We ran PBE+D3(BJ) on monoclinic AlAs₄BGa₂ (Pm, No. 6) and found that its mean electron mass is 0.21 electron masses.
We ran GGA-PBEsol on ErZnPb (F-43m) (+1.5% biaxial strain in the (001) plane) (remark: not the ground state) and found that its density of states within about 0.2 eV of the Fermi level is 2.372 states/eV per atom, its mean Fermi velocity is 0.805 10⁵ m/s, its spin polarisation near the Fermi level is -88.91 %, its largest spin moment on one atom is 2.345 μB, its energy relative to the unstrained cell is 2.996 meV/atom and its mean in-plane stress, positive in tension is 1.375 GPa.
Experiment gives PbSnO3 (Fd-3m) a volume of 15.39 Å³/atom (diffraction). We ran MACE-MPA-0 (machine-learned potential) on PbSnO3 (Amm2) and found that its volume is 14.3 Å³ per atom.
Experiment gives unstrained NiO (Fm-3m) a volume of 9.12 Å³/atom (diffraction). When rhombohedral NiO (R3̄m, No. 166) (+2% equibiaxial strain in (112̄0)) is calculated with GGA-PBEsol, the volume is 8.9 Å³ per atom.
When tetragonal FeLa₂O₆V (P4/mmm, No. 123) is calculated with MACE-MPA-0 (machine-learned potential), the lowest optical phonon at the zone centre (negative if imaginary) is -96.89 cm⁻¹.
When monoclinic ordered PtPdGe₀.₅Si₀.₅ (Cm, No. 8) is calculated with DFT-LDA, the density of states within about 0.4 eV of the Fermi level is 0.324 states/eV per atom.
We ran GGA-PBEsol on MnFePtPd9 (P3m1) and found that its energy of formation is -0.10 eV per atom.
We ran PBE+D3(BJ) on hexagonal MoS₄Ta (P6̄m2, No. 187) (-1.2% equibiaxial strain in (0001)) and found that its strain normal to the (0001) plane is 0.300 %.
We ran r2SCAN+rVV10 on tetragonal C₃Ge₂Si₅ (I4̄m2, No. 119) and found that its density of states within about 0.2 eV of the Fermi level is 0.170 states/eV per atom.
When ZrTi3Si4 (Pmm2) (at 10 GPa) is calculated with GGA-PBE, the lattice constant a is 3.642 Å, the lattice constant b is 7.581 Å, the lattice constant c is 4.183 Å, the density is 4.991 g/cm³, the mean distance to the nearest neighbour is 2.606 Å and the shortest distance from Si to its first shell of neighbours is 2.574 Å.
We ran r2SCAN meta-GGA on Ga4NP2As (Amm2) (at 8 GPa) and found that its density of states within about 0.2 eV of the Fermi level is 0.063 states/eV per atom.
We ran SevenNet-l3i5 (machine-learned potential) on orthorhombic AuSbSn₈ (C222, No. 21) and found that its volume is 28.2 Å³ per atom.
Measurements on AlCu (C2/m) find a volume of 14.03 Å³/atom (diffraction). When eta2-AlCu (C2/m) is calculated with GGA-PBEsol, the volume is 13.7 Å³ per atom.
We ran DFT-LDA on trigonal CV₂ (P3̄m1, No. 164) (at the lattice parameters of Ta₂C) and found that its density of states within about 0.2 eV of the Fermi level is 0.932 states/eV per atom and its mean Fermi velocity is 1.713 10⁵ m/s.
We ran PET-OMAD-S (machine-learned potential) on tetragonal MoP (P4/nmm, No. 129) and found that its energy relative to the P63/mmc structure is 98.08 meV/atom.
We ran r2SCAN meta-GGA on monoclinic AgInSb₂ (C2/m, No. 12) and found that its volume is 25.4 Å³ per atom.
We ran r2SCAN meta-GGA on orthorhombic BaCa₂O₉Ti₃ (Cmmm, No. 65) (3 GPa) and found that its volume is 11.7 Å³ per atom.
We ran GGA-PBE on Pd2Ni2GeSi3 (Pm) (-3.6% biaxial strain in the (010) plane, other dimensions held) and found that its mean distance to the nearest neighbour is 2.334 Å, its shortest distance from Si to its first shell of neighbours is 2.303 Å and its longest distance from Si to its first shell of neighbours is 2.699 Å.
When ThSbS (P4/nmm) (on the lattice of ThSbSe) is calculated with r2SCAN meta-GGA, the mean distance to the nearest neighbour is 2.954 Å and the mean distance from the S site to its 5 nearest neighbours is 3.070 Å.
We ran GGA-PBE on orthorhombic CoHoPdSn₃ (Pbcm, No. 57) and found that its energy of formation is -0.46 eV per atom.
When Al3InN4 (P-43m) is calculated with GGA-PBE, the volume is 11.8 Å³ per atom.
When pyrochlore Hf₂O₇Y₂ (uniaxial [110] strain of -0.5%) is calculated with GGA-PBE (remark: doubtful: the differences between the cells may be largely numerical noise or rounding), the hole mass (harmonic mean over directions) is 0.775 m_e.
We ran PET-MAD-S 1.6 (machine-learned potential) on AlGaAs2 (Cm) and found that its volume is 22.9 Å³ per atom.
When Ta2Nb4AsP5 (Cm) (-2% uniaxial strain along [010]) is calculated with r2SCAN meta-GGA, the volume is 16.0 Å³ per atom.